rhombohedral Mo1 N2 Ta1 in No. 166 / PET-OMat-S (machine-learned potential) (remark: doubtful: it relaxed to a cell whose proportions differ from the given one's by over 8%; without LO-TO splitting) / highest phonon wavenumber at q = 0 (without LO–TO splitting): 534 1/cm
orthorhombic Li1 O4 Si1 V1 in No. 63 / PBE+U / formation energy: -2.85 eV per atom
rock-salt barium telluride / PBE / bulk modulus K: 29 GPa [observed: bulk modulus = 29.4 GPa]
Pt2Ge in Pnma / vdW-DF-cx / electronic density of states near the Fermi level (within about 0.4 eV): 0.242 states/eV per atom
monoclinic ordered Sc0.25In0.5Ga0.25N in No. 8, at 7.5 GPa / GW (G0W0@PBE) / calculated band gap: 1.93 eV
austenitic Ni2MnGa / PBE / electronic density of states near the Fermi level (within about 0.2 eV): 0.689 states/eV per atom / average electron speed at the Fermi level: 4.286 10⁵ m/s / spin polarization around the Fermi energy: -32.92 % / maximum site-projected spin moment: 3.400 μ_B [observed: ordered moment = 2.74 μB (L2_1, for Mn, extrapolated to 0 K, polarised neutron scattering)]
orthorhombic ordered Mo0.75W0.25Se2 in No. 25, +0.75% biaxial strain in the (010) plane / PBE+D3(BJ) / cell volume per atom: 20.0 Å³ per atom
monoclinic Ge2 Ir1 Ni3 Si2 in No. 6 / PBE / electronic density of states near the Fermi level (within about 0.2 eV): 0.284 states/eV per atom
hexagonal Pb1 Sn1 in No. 194 / PBE / electronic density of states near the Fermi level (within about 0.2 eV): 0.540 states/eV per atom / average electron speed at the Fermi level: 9.468 10⁵ m/s
cubic Ba2 Nb1 O6 Zr1 in No. 225 / PBEsol / cell volume per atom: 14.3 Å³ per atom
triclinic H4 Na2 Ni1 O10 Se2 in No. 2, +2% biaxial strain in the (100) plane, other dimensions held / mBJ / maximum site-projected spin moment: 1.848 μ_B
TaVO5 in Pmn21, -1.5% biaxial strain in the (100) plane / PBE / longest Ta–neighbour distance in the first coordination sphere: 2.106 Å / εzz (z normal to the (100) plane): 1.173 %
rhombohedral CdSnO3 (cadmium metastannate) in No. 155 / PBE / calculated band gap: 0.55 eV [observed: CdSnO3 (Pnma): band gap = 3.0 eV (powder)]
orthorhombic ordered Hf0.5Zr0.5Se2 in No. 59 / LDA (remark: doubtful: it includes the strain energy of another functional's geometry) / formation energy: -1.06 eV per atom
orthorhombic Cu1 Ni1 V1 in No. 44, -1.5% uniaxial strain along [001] / PBEsol (remark: doubtful: the k-mesh, or the interpolation on it, may be too coarse) / total DOS at the Fermi energy: 0.689 states/eV per atom
Na2CoCrF7 in C2/m / PBE+U / a-axis lattice constant: 12.91 Å / unit-cell edge length b: 7.323 Å / lattice constant c: 7.595 Å / interaxial angle β in the conventional cell: 125.9 degrees
BiNbO4 in P-4m2 / PBE / cell volume per atom: 12.8 Å³ per atom [observed: BiNbO4 (P-1): volume = 13.55 Å³/atom (diffraction)]
orthorhombic ordered Ge0.5Sn0.25Si0.25O2 in No. 47 / rigid-ion Morse (force field) / cell volume per atom: 9.8 Å³ per atom
ZrTiSi4 in F222, +1.6% biaxial strain in the (010) plane / r2SCAN / electronic density of states near the Fermi level (within about 0.2 eV): 0.338 states/eV per atom / strain energy: 9.675 meV/atom / direction-averaged in-plane stress σip (positive for tension): 6.183 GPa
orthorhombic Ag1 As2 Cu1 S2 in No. 31 / PBE+D3(BJ) (remark: doubtful: it includes the strain energy of another functional's geometry) / formation energy: -0.11 eV per atom
SnSiO4 in F-43m / PBEsol / G_Hill: 22.26 GPa / Young's modulus (Voigt–Reuss–Hill average): 62.64 GPa / elastic stiffness constant C11: 126.6 GPa / elastic stiffness constant C12: 104.5 GPa / elastic stiffness constant C44: 35.48 GPa
trigonal ordered Sn0.125Ge0.25Si0.625 in No. 156, +1.6% biaxial strain in the (0001) plane / PBEsol / electronic density of states near the Fermi level (within about 0.2 eV): 0.115 states/eV per atom
cubic As1 Ca3 Sb1 in No. 221, +2.4% uniaxial strain along [110] / PBE+D3(BJ) / cell volume per atom: 32.1 Å³ per atom
orthorhombic ordered AlP0.25As0.75 in No. 25 / PBEsol / cell volume per atom: 22.3 Å³ per atom
trigonal ordered In0.25Ga0.75N in No. 156 / PBEsol / calculated minimum vertical band gap: 0.385 eV [observed: In0.25Ga0.75N (alloy, P63mc): band gap = 2.55 eV (film, 105 nm, 295 K, optical transmission)]
hexagonal WN (tungsten mononitride) in No. 186 / PBEsol / bulk modulus K: 321 GPa [observed: WN (P-6m2): bulk modulus = 383 GPa]
vacancy-ordered double perovskite cesium platinum iodide / SevenNet-l3i5+D3(BJ) (machine-learned potential) / cell volume per atom: 40.7 Å³ per atom [observed: volume = 40.73 Å³/atom (diffraction)]
tetragonal Hf1 O8 Si1 Zr2 in No. 82, at 5 GPa / PBE / cell volume per atom: 10.6 Å³ per atom
trigonal F5 Li2 O1 Ta1 in No. 144 / PBE / formation energy: -3.11 eV per atom
rhombohedral K1 Nd1 Te2 in No. 166 / MACE-MPA-0 (machine-learned potential) / formation energy: -1.45 eV per atom
GaAlN2 in R3m, R3m order with 50% unlike pairs / r2SCAN / calculated band gap: 2.99 eV
monoclinic S4 Sn1 Ti1 in No. 10, at 4 GPa / PBE+D3(BJ) / calculated band gap: 0.00 eV